Calculated properties

Formula; Symmetry; System; Functional; Remark; Result; experiment
titanium selenide TiSe2; I41/amd, #141; -; DFT-PBEsol; doubtful; near-Fermi-level density of states (DOS, window half-width ≈ 0.2 eV) 0.439 states/eV per atom; -
intermetallic AgLa; Pm-3m, #221; -; DFT (r2SCAN); -; "near-Fermi-level density of states (DOS, window half-width ≈ 0.2 eV) 0.842 states/eV per atom; Fermi-surface average of vF 5.379 10⁵ m/s; C11 66.57 GPa; C12 49.06 GPa; C44 22.05 GPa; intraband plasma frequency ωp (isotropic average) 5.070 eV"; C11 = 60.3 GPa (270 K, elastic constant measurement), C12 = 43.2 GPa (270 K, elastic constant measurement), C44 = 20.9 GPa (270 K, elastic constant measurement)
NiAs-type IrSn; P63/mmc; +0.8% biaxial strain in the (0001) plane; optB88-vdW; -; "near-Fermi-level density of states (DOS, window half-width ≈ 0.2 eV) 0.500 states/eV per atom; Fermi-surface average of vF 6.441 10⁵ m/s; E(ε) − E(0) 1.703 meV/atom; mean in-plane stress σ∥ (positive = tensile) 1.469 GPa"; -
titanium indium carbide Ti2InC; P63/mmc, #194; external pressure of 7.5 GPa; DFT-PBE; -; near-Fermi-level density of states (DOS, window half-width ≈ 0.2 eV) 0.298 states/eV per atom; -
rock salt ScSb; Fm-3m, #225; -; LDA (VWN); -; "near-Fermi-level density of states (DOS, window half-width ≈ 0.2 eV) 0.185 states/eV per atom; Fermi-surface average of vF 6.844 10⁵ m/s"; -
nickel carbide Ni2C; I4/mcm, #140; -; AM05; doubtful; near-Fermi-level density of states (DOS, window half-width ≈ 0.2 eV) 0.377 states/eV per atom; -
niobium carbide NbC; P-6m2, #187; in the MoC lattice; DFT (r2SCAN); -; "near-Fermi-level density of states (DOS, window half-width ≈ 0.2 eV) 0.648 states/eV per atom; Fermi-surface average of vF 4.433 10⁵ m/s; intraband plasma frequency ωp (isotropic average) 6.086 eV; basal-plane Drude plasma energy ħω_p 6.104 eV; intraband plasma frequency ωp (E ∥ c) 6.051 eV; directionally averaged resistivity–mean free path product 6.697 10⁻¹⁶ Ω m²"; -
Li2MgIn; Fm-3m; -; DFT-PBEsol; -; "near-Fermi-level density of states (DOS, window half-width ≈ 0.2 eV) 0.303 states/eV per atom; Fermi-surface average of vF 9.996 10⁵ m/s; VRH shear modulus G 23.54 GPa; modulus of elasticity (Hill average) 57.11 GPa; C11 45.03 GPa; C12 27.26 GPa"; -
hexagonal NbB2; -; external pressure of 6 GPa; DFT-PBEsol; -; "near-Fermi-level density of states (DOS, window half-width ≈ 0.2 eV) 0.330 states/eV per atom; Fermi-surface average of vF 8.424 10⁵ m/s; intraband plasma frequency ωp (isotropic average) 8.660 eV; basal-plane Drude plasma energy ħω_p 8.494 eV; intraband plasma frequency ωp (E ∥ c) 8.984 eV; directionally averaged resistivity–mean free path product 5.960 10⁻¹⁶ Ω m²"; -
intermetallic CuAl; P-6m2, #187; -; DFT (r2SCAN); -; "near-Fermi-level density of states (DOS, window half-width ≈ 0.2 eV) 0.209 states/eV per atom; Fermi-surface average of vF 8.525 10⁵ m/s"; -
cubic TaC; -; -; DFT-PBEsol; -; "near-Fermi-level density of states (DOS, window half-width ≈ 0.2 eV) 0.312 states/eV per atom; Fermi-surface average of vF 9.634 10⁵ m/s; VRH shear modulus G 229.0 GPa; modulus of elasticity (Hill average) 563.0 GPa; C11 775.4 GPa; C12 131.6 GPa"; shear modulus = 220 GPa (B1, 300 K), Young's modulus = 487 GPa (nanoindentation), C11 = 550 GPa (B1, single crystal, neutron data), C12 = 150 GPa (B1, single crystal, neutron data)
intermetallic Ru2CuNi; P3m1, #156; -; DFT (LDA); -; "near-Fermi-level density of states (DOS, window half-width ≈ 0.2 eV) 1.038 states/eV per atom; Fermi-surface average of vF 3.263 10⁵ m/s"; -